Simulation summary

Q: What does GGA-PBE give for a neutral Sn antisite on the In site (SnIn) in KInSn in F-43m, No. 216 (24 atoms per supercell)?
A: The mean outward shift of the defect site's first shell of neighbours is 0.010 Å and the largest shift of a host atom is 0.051 Å.

Q: What does GGA-PBEsol give for a (0001) film of W2Mo5 (about 13 Å thick ({111} on the underlying cubic axes), with Ta for the outermost Mo)?
A: The mean distance to the nearest neighbour is 2.629 Å, the height between the outermost atoms is 11.46 Å and the distance from a replaced site to the nearest atom of the rest of the film is 2.602 Å.

Task: estimate the AM05 result for a neutral N interstitial defect (N(i)) in C15 ScNi2 (24 atoms per supercell).
Answer: density of states within about 0.4 eV of the Fermi level 0.690 states/eV per atom

Task: estimate the GGA-PBEsol result for a slab model of the (001) surface of In (≈11 Å thick, In → Al substitution at the outermost In sites).
Answer: mean distance to the nearest neighbour 3.126 Å, height between the outermost atoms 8.576 Å and distance from a replaced site to the nearest atom of the rest of the film 3.072 Å

Q: What does GGA-PBEsol give for Si5C3 in P-43m, No. 215?
A: The density is 2.926 g/cm³, the mean distance to the nearest neighbour is 1.988 Å, the lattice constant a is 4.644 Å, the mean distance from C to its 4 nearest neighbours is 1.960 Å and the mean distance from Si to its 4 nearest neighbours is 2.049 Å.

Q: What does GGA-PBE give for the (101) surface of Ta2Co in I4/mcm (5.8 Å film)?
A: The surface energy is 2.79 J/m².

Task: estimate the GGA-PBE result for the (0 1 0) TiVSi4 surface in Amm2, No. 38 (d_slab = 6.9 Å).
Answer: work function 4.59 eV

Q: What does PBEsol+D3(BJ) give for ordered CdS0.5Se0.5 in P3m1, No. 156?
A: The hole mass (harmonic mean over directions) is 0.203 m_e.

Q: What does GGA-PBEsol give for the (11-20) surface of CdZnSe2 in P3m1 (4.1 Å film)?
A: The ionization potential is 5.98 eV.

Q: What does HSE06@PBE give for a neutral As antisite on the P site (AsP) in ordered AlP0.5As0.5 in R3m, No. 160 (28 atoms per supercell)?
A: The theoretical widest gap near the Fermi level is 2.076 eV and the theoretical gap between filled and empty levels is 2.076 eV.

Task: estimate the LDA result for TiTaCoAl3 in Amm2.
Answer: density of states within about 0.2 eV of the Fermi level 0.455 states/eV per atom

Q: What does LDA give for a neutral C interstitial defect (C(i)) in Ti8N5 in P-4m2, No. 115 (26 atoms per supercell)?
A: The density of states within about 0.4 eV of the Fermi level is 0.551 states/eV per atom.

Q: What does GGA-PBEsol give for the (11-20) ordered In0.25Al0.75N surface in P3m1, No. 156 (d_slab = 8.0 Å)?
A: The surface energy is 1.81 J/m².

Q: What does GGA-PBEsol give for the (1 0 0) rutile VO2 surface in P42/mnm, No. 136 (d_slab = 6.8 Å) (remark: doubtful: differences from other cells or methods may come from unequal k-meshes, smearings or other settings)?
A: The largest spin moment on one atom is 1.126 μB.

Q: What does WC give for Pb on the Cu site (PbCu) in cuprite (Cu2O) (substituted fraction x = 1/16)?
A: The theoretical widest gap near the Fermi level is 0.584 eV and the theoretical gap between filled and empty levels is 0.000 eV.
Experimentally, undoped Cu2O (cuprite, cubic Pn-3m) has an optical gap of 2.0 eV (single crystal, 300 K, Cu K-edge RIXS).

Q: What does GGA-PBEsol give for Al2ZrO5 in Cmcm, No. 63?
A: The volume is 11.1 Å³ per atom.

Task: estimate the GGA-PBE result for Ti3SnO8 in R-3 (remark: doubtful: it includes the strain energy of another functional's geometry).
Answer: energy of mixing from SnO2 and TiO2 in the Pa-3 structure 4.196 meV/atom

Task: estimate the LDA result for a neutral Fe monovacancy (VFe) in FePtNi6 in P4/mmm, No. 123 (32 atoms per supercell).
Answer: density of states within about 0.4 eV of the Fermi level 1.326 states/eV per atom, spin polarisation near the Fermi level -45.12 %, net spin moment of the cell 23.16 μB and largest spin moment on one atom 2.776 μB

Q: What does rev-vdW-DF2 give for an isolated sheet of r-BN (2 monolayers) (remark: doubtful)?
A: The electron affinity is 1.52 eV.
Measurements on BN (cubic, F-43m) find an electron affinity of -0.3 eV.

Q: What does GGA-PBEsol give for the (10-10) hexagonal InGaO3 surface in P63/mmc, No. 194 (d_slab = 5.7 Å)?
A: The ionization potential is 6.33 eV.

Q: What does LAK give for the (1 0 0) Pb6S5Se surface in C2/m, No. 12 (d_slab = 19.2 Å)?
A: The electron affinity is 3.72 eV.

Task: estimate the WC result for the (1 1 0) zincblende BeS surface (d_slab = 5.2 Å).
Answer: ionization potential 6.33 eV

Task: estimate the MACE-MPA-0 (machine-learned potential) result for a neutral Yb antisite on the Tl site (YbTl) in YbTlSSe in R3m, No. 160 (28-atom cell, chemical potentials of the pure elements) (remark: doubtful: it relaxed to a cell whose proportions differ from the given one's by over 8%).
Answer: formation energy -4.11 eV

Task: estimate the HSE06@PBE result for the (10-10) surface of Li2HCl in R-3m (6.7 Å film).
Answer: theoretical smallest direct gap 3.973 eV

Task: estimate the optB86b-vdW result for Ag substituting for Ir in Ir2Pd in I4/mmm (1 in 18).
Answer: density of states within about 0.4 eV of the Fermi level 1.286 states/eV per atom

Q: What does LDA give for a neutral Si interstitial (Si(i)) in Si3CSn2 in P3m1, No. 156 (24 atoms per supercell)?
A: The density of states within about 0.4 eV of the Fermi level is 0.241 states/eV per atom.

Q: What does r²SCAN give for the (1 0 0) TaWMo surface in Fmm2, No. 42 (d_slab = 7.9 Å)?
A: The density of states within about 0.2 eV of the Fermi level is 0.912 states/eV per atom.

Task: estimate the GGA-PBE result for the (0 1 0) VRuO4 surface in P21/c, No. 14 (d_slab = 7.1 Å) (remark: doubtful: it includes the strain energy of another functional's geometry).
Answer: surface energy 1.00 J/m²

Q: What does PET-OMat-S (machine-learned potential) give for Na3AlGeSe in Ima2, No. 46?
A: The formation energy is -0.47 eV per atom.

Q: What does GGA-PBE give for TaTi2Si3C6 in P3m1, No. 156 (remark: doubtful: the average over energy may be far from the value at the Fermi level itself, and can even change the other way)?
A: The density of states within about 0.4 eV of the Fermi level is 0.179 states/eV per atom.

Task: estimate the LDA result for a neutral N monovacancy (VN) (next to 5 Ta) in ordered Ta0.5Nb0.5N in Pm, No. 6 (24-atom cell, chemical potentials of the pure elements) (remark: doubtful: it includes the strain energy of another functional's geometry).
Answer: formation energy 4.88 eV

Q: What does r²SCAN give for a neutral Sn monovacancy (VSn) in A15 Zr3Sn in Pm-3n, No. 223 (32 atoms per supercell)?
A: The mean outward shift of the defect site's first shell of neighbours is 0.009 Å and the largest shift of a host atom is 0.020 Å.